Calculated properties

DFT (r2SCAN) gives V5SiC2 (I4/mcm) an enthalpy of formation of -0.6 eV/atom. r²SCAN+rVV10 gives PuIBr (C2/m) an enthalpy of formation of -1.6 eV/atom. DFT (r2SCAN) gives LaZr2F11 (Ibam) an enthalpy of formation of -4.2 eV/atom. DFT (r2SCAN) predicts that α-ZrW₂O₈ has an enthalpy of formation of -2.7 eV/atom. DFT (r2SCAN) predicts that the random-alloy phase of Au(Al₁₋ₓInₓ)₂ (x = 0.262) (Fm3̄m, no. 225) has an enthalpy of formation of -0.4 eV/atom. r²SCAN+rVV10 gives monoclinic As₂Se₃ an enthalpy of formation of -0.1 eV/atom. As measured, it has a formation enthalpy of -85.9 kJ/mol (at 298 K, by fluorine combustion calorimetry). DFT (r2SCAN) gives a random alloy of Ti0.25Zr0.75B2 (P6/mmm) an enthalpy of formation of -1.0 eV/atom. DFT (r2SCAN) gives the random-alloy phase of Lu₂Ti₁.₃Sn₀.₇O₇ (Fd3̄m, no. 227) an enthalpy of formation of -3.3 eV/atom. DFT (r2SCAN) gives monoclinic Ca₃Al₂As₄ (C2/c, no. 15) an enthalpy of formation of -1.1 eV/atom. DFT (r2SCAN) gives the random-alloy phase of (AlₓSc₁₋ₓ)₂O₃ (x = 0.9375) (R3̄c, no. 167) an enthalpy of formation of -3.3 eV/atom. DFT (r2SCAN) gives the random-alloy phase of Ca(LuₓAl₁₋ₓ)₂O₄ (x = 0.75) (Pnma, no. 62) an enthalpy of formation of -3.5 eV/atom. r²SCAN+rVV10 gives monoclinic CH₆CdI₃N₃ (P2₁/c, no. 14) an enthalpy of formation of -0.4 eV/atom. r²SCAN+rVV10 gives the random-alloy phase of BN₁₋ₓPₓ (x = 0.125) (P6₃/mmc, no. 194) (remark: The cell didn't keep the structure that is given, since its atoms moved up to 1.7 Å from their sites, so its values are those of a distorted form) an enthalpy of formation of -1.1 eV/atom. DFT (r2SCAN) predicts that the random-alloy phase of (InₓGd₁₋ₓ)₂O₃ (x = 0.375) (Ia3̄, no. 206) has an enthalpy of formation of -3.0 eV/atom. r²SCAN+rVV10 gives rhombohedral HgGa₂Se₂ (R3̄m, no. 166) an enthalpy of formation of -0.5 eV/atom. DFT (r2SCAN) predicts that the random-alloy phase of Cu₂V₀.₅As₁.₅O₇ (C2/c, no. 15) has an enthalpy of formation of -1.3 eV/atom. r²SCAN+rVV10 predicts that LiZnI3 (P-1) has an enthalpy of formation of -0.9 eV/atom. r²SCAN+rVV10 predicts that the random-alloy phase of SnₓTi₁₋ₓSe₂ (x = 0.758) (P3̄m1, no. 164) has an enthalpy of formation of -0.6 eV/atom. DFT (r2SCAN) predicts that cubic Sr₃Ta₄O₁₂ (Im3̄, no. 204) has an enthalpy of formation of -3.2 eV/atom. r²SCAN+U gives monoclinic LaVO₃ (P2₁/c, no. 14) an enthalpy of formation of -3.3 eV/atom. DFT (r2SCAN) predicts that hexagonal Sc₆FeTe₂ (P6̄2m, no. 189) has an enthalpy of formation of -0.7 eV/atom. DFT (r2SCAN) predicts that A-type Y2O3 (P-3m1) has an enthalpy of formation of -3.8 eV/atom. In experiments on Y2O3 (cubic, Ia-3), the formation enthalpy is -455.4 kcal/mol (298 K). r²SCAN+U predicts that orthorhombic VO₂ (Pca2₁, no. 29) has an enthalpy of formation of -2.5 eV/atom. In the lab, VO2 (α) shows a formation enthalpy of -715.5 kJ/mol, or -2.4718 eV/atom (298 K). r²SCAN+rVV10 predicts that hexagonal TiSe₂ (P6₃mc, no. 186) has an enthalpy of formation of -1.3 eV/atom. r²SCAN+U predicts that Mn2FeWO6 (P1) has an enthalpy of formation of -2.0 eV/atom. DFT (r2SCAN) predicts that the random-alloy phase of Mg₂Si₀.₇₄₃Sn₀.₂₅₇ (Fm3̄m, no. 225) has an enthalpy of formation of -0.2 eV/atom. r²SCAN+rVV10 predicts that monoclinic RbS₃ (P2₁/c, no. 14) has an enthalpy of formation of -0.6 eV/atom. DFT (r2SCAN) predicts that tetragonal Sr₂GaTaO₆ (I4/m, no. 87) has an enthalpy of formation of -3.1 eV/atom. r²SCAN+U+rVV10 gives monoclinic V₃IBr₇ (Cm, no. 8) an enthalpy of formation of -1.0 eV/atom. r²SCAN+U gives the random-alloy phase of LuVₓNi₁₋ₓO₃ (x = 0.375) (Pnma, no. 62) an enthalpy of formation of -2.9 eV/atom. DFT (r2SCAN) gives rhombohedral Gd₃YO₆ (R3̄, no. 148) an enthalpy of formation of -3.7 eV/atom. r²SCAN+rVV10 predicts that the random-alloy phase of HgₓMg₁₋ₓS (x = 0.255) (F4̄3m, no. 216) has an enthalpy of formation of -1.3 eV/atom.